fluorite-type LuH₂ was studied in r2SCAN, where its C44 equals 86.87 GPa, its Poisson's ratio (Voigt–Reuss–Hill average) equals 0.209, its polycrystalline P-wave velocity equals 4.498 km/s, its polycrystalline shear wave velocity equals 2.728 km/s and its θD from elastic constants equals 411.6 K. In experiments on it, the Debye temperature is 361 K.
wurtzite AlSb was studied in SevenNet-0 (machine-learned potential), where its C44 equals 16.20 GPa.
Within CHGNet 0.3.0 (machine-learned potential), Ag2InSbO5 (P4mm) is found to have a C44 of 4.31 GPa and a Poisson's ratio (Voigt–Reuss–Hill average) of 0.400.
HgZnSeTe (No. 160) was studied in PBEsol, where its C44 equals 16.43 GPa, its Poisson's ratio (Voigt–Reuss–Hill average) equals 0.336, its polycrystalline P-wave velocity equals 3.313 km/s, its polycrystalline shear wave velocity equals 1.648 km/s and its θD from elastic constants equals 180.5 K.
Within PBEsol, Pd (No. 225) is found to have a C44 of 76.61 GPa, a Poisson's ratio (Voigt–Reuss–Hill average) of 0.382, a polycrystalline P-wave velocity of 4.757 km/s, a polycrystalline shear wave velocity of 2.080 km/s and a θD from elastic constants of 286.6 K. Experimentally, it has a C44 of 71.7 GPa (fcc, 298 K), a Poisson's ratio of 0.39 (fcc), a longitudinal speed of sound of 4.68 km/s (polycrystal), a transverse speed of sound of 1932 m/s, or 1.932 km/s (polycrystal, 293 K) and a Debye temperature of 275 K.
Within MACE-MPA-0 (machine-learned potential), HgZnS2 (P3m1) is found to have a C44 of 18.42 GPa, a Poisson's ratio (Voigt–Reuss–Hill average) of 0.336, a polycrystalline P-wave velocity of 3.798 km/s, a polycrystalline shear wave velocity of 1.887 km/s and a θD from elastic constants of 220.4 K.
BaAl₂PbO₆ (No. 123) was studied in MACE-MPA-0 (machine-learned potential), where its C44 equals 63.93 GPa.
Within PET-OMat-S (machine-learned potential), VMo₃N₄ (No. 164) is found to have a C44 of 227.3 GPa, a Poisson's ratio (Voigt–Reuss–Hill average) of 0.246, a polycrystalline P-wave velocity of 8.691 km/s, a polycrystalline shear wave velocity of 5.047 km/s and a θD from elastic constants of 780.0 K.
Within PET-OMat-S (machine-learned potential), ordered In₀.₂₅Ga₀.₇₅As (No. 156) is found to have a C44 of 27.77 GPa, a Poisson's ratio (Voigt–Reuss–Hill average) of 0.258, an empirically estimated Vickers hardness of 4.872 GPa, a polycrystalline P-wave velocity of 4.393 km/s, a polycrystalline shear wave velocity of 2.510 km/s and a θD from elastic constants of 282.9 K.
AuCuIn₄ (No. 97) was studied in PET-OMat-S (machine-learned potential), where its C44 equals 1.18 GPa and its Poisson's ratio (Voigt–Reuss–Hill average) equals 0.465.
Pt3Au (Pm-3m) was studied in r2SCAN, where its C44 equals 68.64 GPa, its Poisson's ratio (Voigt–Reuss–Hill average) equals 0.395, its polycrystalline P-wave velocity equals 3.875 km/s, its polycrystalline shear wave velocity equals 1.614 km/s and its θD from elastic constants equals 215.9 K.
Within PET-OMat-S (machine-learned potential), TaSiC₂ (No. 186) is found to have a C44 of 57.24 GPa.